First-principles data

With HSE06, we obtain for SnHgS2 (No. 156) (+1.5% strain applied along the [11-20] axis) a mean ε_trans of -0.743 %.

With r2SCAN+SOC, we obtain for WTi (No. 131) an atomic volume of 16.3 Å^3/atom.

Calculations on Zr8Ni3Ge (P422) (on the lattice of Zr8Si3Ge) with PET-OMat-S (machine-learned potential) (remark: without LO-TO splitting) yield a highest Γ-point phonon frequency of 213 cm^-1.

Calculations on Mg2ZnPb3Se3Te3 (No. 157) with LDA (remark: doubtful: it includes the strain energy of another functional's geometry) yield a heat of formation of -0.55 eV per atom.

Calculations on K2CaCdP2 (No. 115) with r2SCAN+rVV10 (remark: doubtful: it includes the strain energy of another functional's geometry) yield a heat of formation of -0.76 eV per atom.

Calculations on Li3Zn (No. 187) with optB88-vdW yield a heat of formation of -0.05 eV per atom.

Calculations on YLi5F8 (No. 119) (in the unit cell of LaLi5F8) with HSE06 (remark: doubtful: two programs disagree under PBEsol) yield a calculated smallest direct gap of 9.489 eV.

With r²SCAN, we obtain for MgVO3 (No. 63) ((100)-plane biaxial strain: -0.8%) an atomic volume of 13.7 Å^3/atom. Experimentally, unstrained MgVO3 (Cmmm) has a volume of 13.88 Å³/atom (diffraction).

With LDA, we obtain for Rb2LuGaBr6 (No. 148) (remark: doubtful: it includes the strain energy of another functional's geometry) a heat of formation of -1.79 eV per atom.

With PBEsol, we obtain for HfAuAg (No. 107) a density of electronic states g(E) within roughly 0.2 eV on either side of the Fermi level of 0.508 states/eV per atom, a mean Fermi speed of 2.360 10⁵ m/s, an elastic constant C11 of 164.4 GPa, an elastic constant C12 of 173.0 GPa, an elastic constant C13 of 119.2 GPa and an elastic constant C33 of 265.1 GPa.

Calculations on Sc3GaO (No. 221) with WC yield a density of electronic states g(E) within roughly 0.2 eV on either side of the Fermi level of 0.579 states/eV per atom.

With BLYP, we obtain for BaLuO6I (No. 149) a lowest q = 0 optical phonon frequency ν_opt (minus sign if imaginary) of 69.86 cm^-1.